| Compound | Symmetry | observed | Functional | Calculated bandgap [eV] |
|---|---|---|---|---|
| RbLuTe2 | R-3m | - | G0W0 with spin-orbit coupling | 2.42 |
| reidite (ZrSiO4) | I41/a | ZrSiO4 (phase not stated): band gap 6.5 eV | HSE06 | 5.98 |
| powellite (CaMoO4) | - | band gap 3.87 eV (powder, optical band gap) | HSE06 | 4.88 |
| scheelite-type MoO4Pb | - | - | r²SCAN | 2.99 |
| CdMg3S4 | P-43m, no. 215 | - | HSE06 | 3.77 |
| BeHg3Te4 | P-43m, no. 215 | - | HSE06 | 0.92 |
| FeNb4Si | P4/mcc, no. 124 | - | GGA-PBE | 0.00 |
| KSbSe2 | C2/c, no. 15 | - | HSE06 | 1.78 |
| Ag2KSe4Ta | Ama2, no. 40 | - | r²SCAN+rVV10 | 1.87 |
| Bi2Os | Pnnm, no. 58 | - | r²SCAN | 0.07 |
| L12 HfAl3 | Pm-3m | HfAl3 (I4/mmm): band gap 0 eV (metallic, no gap) | r²SCAN | 0.00 |
| KNaO | P4/nmm, no. 129 | - | r²SCAN | 3.03 |
| KO2Sc | R-3m, no. 166 | - | HSE06 | 5.36 |
| Pt4Si | P4/nmm, no. 129 | - | r²SCAN | 0.00 |
| CuLaP2Zn | P3m1, no. 156 | - | HSE06 | 0.49 |
| Ba2BiScO6 | Fm-3m | - | HSE06 | 3.47 |